Simulation summary

With GGA-PBE, we obtain for hcp Tc(0001) surface (13.2 Å slab) a work function φ of 4.64 eV. Experiment gives Tc (P63/mmc) a work function of 4.58 eV (polycrystal).

Calculations on a (0001) film of Bi (about 8 Å thick) with rSCAN (remark: doubtful) yield a work function φ of 4.34 eV.

Calculations on PtCo2Ir(100) surface (space group I-4m2, no. 119) (3.7 Å slab) with GGA-PBE yield a work function φ of 4.69 eV.

Calculations on the (010) surface of Pt2GeSi (space group P21/m) (3.6 Å film) with r²SCAN yield a work function φ of 4.98 eV.

Calculations on a (10-10)-oriented slab of Mo3TaN4 (~7 Å thick, outermost N replaced by As) with r2SCAN+D3(BJ)+SOC yield a work function φ of 5.14 eV.

Calculations on a 2D form of 1T-TaS2 (4-layer) with SCAN yield a work function φ of 5.22 eV. In experiments on TaS2 (P-3m1), the work function is 5.2 eV.

With GGA-PBE, we obtain for Au(311) surface (12.5 Å slab) a work function φ of 5.04 eV. Experiment gives Au (Fm-3m) a work function of 5.1 eV (approximate).

With GGA-PBEsol, we obtain for MoVH(010) surface (space group Cm, no. 8) (7.9 Å slab) a work function φ of 4.07 eV.

Calculations on NiPtSi(100) surface (space group I-4m2, no. 119) (7.8 Å slab) with r²SCAN yield a work function φ of 5.06 eV.

Calculations on Cu6Pt(100) surface (space group C2/m, no. 12) (4.3 Å slab) with GGA-PBEsol yield a work function φ of 4.77 eV.

Calculations on the (10-10) surface of alpha-Ti (space group P63/mmc) (12.7 Å film) with GGA-PBEsol yield a work function φ of 3.95 eV. In the lab, Ti (P63/mmc) shows a work function of 4.33 eV (approximate).

Calculations on AuLiO(100) surface (space group I4/mmm, no. 139) (9.2 Å slab) with GGA-PBE yield a work function φ of 5.93 eV.

With MS2, we obtain for BiAu3(100) surface (space group Pmmn, no. 59) (7.0 Å slab) a work function φ of 4.61 eV.

Calculations on a 2D form of InBiMnTe4 (space group R3m, no. 160) (2-layer) with PBE+D3(BJ) (remark: doubtful) yield a work function φ of 4.91 eV.

With GGA-PBEsol, we obtain for a (10-10) film of Hf (about 11 Å thick, with Ta for the outermost Hf) a work function φ of 4.78 eV.

Calculations on the (100) surface of ThCo2Si2 (space group I4/mmm) (8.0 Å film) with GGA-PBEsol yield a work function φ of 4.13 eV.